Calculated properties

Formula, Symmetry, System, Method, Remark, Electron affinity [eV], experimental value
Sn2SiGe3(010) surface, No. 8, 8.5 Å layer with hydrogen surface passivation, DFT (r2SCAN), -, 3.55, -
w-BN, P63mc, "(10-10) surface, 8.8 Å film", revPBE, -, 2.38, "BN (cubic, F-43m): electron affinity = -0.3 eV"
scheelite-type NaO4I, I41/a, "(001) surface, 14.7 Å film", DFT-PBEsol, -, 6.23, -
monoclinic ZrO2(001) surface, No. 14, 7.8 Å thick film, DFT (LDA), -, 3.69, ZrO2 (phase not stated): electron affinity = 2.5 eV
Hg3AsSe4I, P63mc, "sheet, 2 layers", revPBE+D3, doubtful, 3.66, -
1T-HfS2, No. 164, "two-dimensional crystal, number of layers: 3", PBE+D3(BJ), -, 5.21, -
β-Sn3N4(0001) surface, No. 176, 6.9 Å thick film, BLYP, -, 5.34, -
Bi2Mg2Ca(11-20) surface, No. 164, 7.2 Å thick film, DFT (LDA), -, 4.12, -
zinc blende InP(110) surface, -, 16.9 Å thick film, PBEsol+D3, -, 4.19, "electron affinity = 4.38 eV (single crystal, (110) face, photoelectric threshold minus gap)"
ordered AlSe0.5S0.5, -, "neutral Al antisite on the Se site in a sheet, 36-atom host supercell", HSE03, doubtful, 4.68, -
Mg3SSeTe(100) surface, No. 44, 8.5 Å thick film, PBE+D3(BJ), -, 3.19, -
AlGa2P3(11-20) surface, No. 156, 7.8 Å thick film, DFT-PBE, -, 4.17, -
rhombohedral GeSe, -, "two-dimensional crystal, 1L", vdW-DF-C09, doubtful, 3.65, GeSe (Pnma): electron affinity = 4.27 eV (ionisation energy less the band gap)
ordered AlP0.5As0.5(11-20) surface, No. 160, 6.0 Å thick film, HSEsol, -, 4.98, -
Al2CaSi2(11-20) surface, No. 164, 4.2 Å thick film, DFT (LDA), -, 3.81, -
LiCl, -, "(10-10) thin film, around 14 angstroms thick, outermost chlorine swapped out for iodine", HSE06@PBE, -, 1.97, -
scacchite (MnCl2), R-3m, "sheet, 1 layer", rev-vdW-DF2, not the ground state, 4.89, -
SnPb4SeTe4(11-20) surface, No. 160, 9.1 Å thick film, DFT-PBE, -, 3.84, -
AlB3N3P(010) surface, No. 8, 7.0 Å thick film, DFT-PBE, -, 4.14, -
HPbOBr(100) surface, No. 62, 7.3 Å thick film, hybrid DFT (HSE06), -, 3.29, -
LiSi2N3, -, "(110) film, about 9 Å thick (on the ordered crystal's own axes)", DFT (r2SCAN), -, 1.56, -
BiCl3, -, sheet, LAK, -, 4.30, -
GeSi2N4(010) surface, No. 11, 5.9 Å thick film, DFT-PBE, -, 4.47, -
wurtzite InN(11-20) surface, No. 186, 7.1 Å thick film, DFT-PBEsol, -, 4.89, InN (P63mc): electron affinity = 5.8 eV (approximate value)